{"formula": "SrAg2O2", "sg": "I41/amd", "xc": "DSH", "calculated band gap [eV]": 3.36}
{"formula": "Ni2Al", "sg": "I4/mmm, no. 139", "xc": "PBEsol", "calculated band gap [eV]": 0.00}
{"formula": "HfSnO4", "sg": "C2/c, no. 15", "case": "biaxial ε_∥ = -0.75%, (100) plane", "xc": "optB88-vdW", "calculated band gap [eV]": 3.34}
{"formula": "CdZnSSe", "sg": "P-4m2, no. 115", "xc": "CAM-B3LYP", "calculated band gap [eV]": 4.69, "expt.": "Cd0.5Zn0.5S0.5Se0.5 (wurtzite, P63mc): band gap 2.43 eV (film, 300 K, optical transmission)"}
{"formula": "Ca3MgO", "sg": "Pm-3m, no. 221", "xc": "HISS", "calculated band gap [eV]": 0.00}
{"formula": "Zn2SnSiO6", "sg": "R3, no. 146", "xc": "HSE06", "calculated band gap [eV]": 4.04}
{"formula": "PbSi5C6", "sg": "C222, no. 21", "xc": "r2SCAN", "calculated band gap [eV]": 1.88}
{"formula": "HfAu2", "sg": "I4/mmm, no. 139", "xc": "rev-vdW-DF2", "calculated band gap [eV]": 0.00}
{"formula": "Mg3In2Se6", "sg": "R3, no. 146", "xc": "DD-RSH-CAM", "calculated band gap [eV]": 2.36}
{"formula": "Mo6RuAl", "sg": "Pm-3, no. 200", "xc": "HSE12s", "calculated band gap [eV]": 0.00}
{"formula": "SrZnO2", "sg": "R-3m, no. 166", "case": "(10-10) in-plane biaxial strain of +2%, no out-of-plane cell relaxation", "xc": "HSE06", "calculated band gap [eV]": 3.75, "expt.": "SrZnO2 (Pnma): band gap 3.95 eV (nanostructure, optical absorption edge)"}
{"formula": "InGa4Al2P7", "sg": "R3m, no. 160", "xc": "PBE0+SOC", "calculated band gap [eV]": 2.58}